## SrZrO3 (strontium zirconium oxide) [P4mm, #99]
CHGNet 0.3.0 (machine-learned potential) results
volume per atom: 14.9 Å^3/atom
experiment: SrZrO3 (Pnma): volume 13.79 Å³/atom (diffraction)

## scheelite O4SrW [I4_1/a, #88], +2.4% strain applied along the [001] axis
optB88-vdW results
electron band mass: 2.93 m_0

## ordered GaSe0.5S0.5 [P-6m2, #187], -1% strain applied along the [1-100] axis
GLLB-SC results
orientationally averaged effective hole mass (harmonic average): 0.373 m_0

## perovskite BaO3Sn, input space group Pmmm, No. 47
MACE-MPA-0+D3(BJ) (machine-learned potential) results
volume per atom: 14.4 Å^3/atom
experiment: volume 13.87 Å³/atom (diffraction)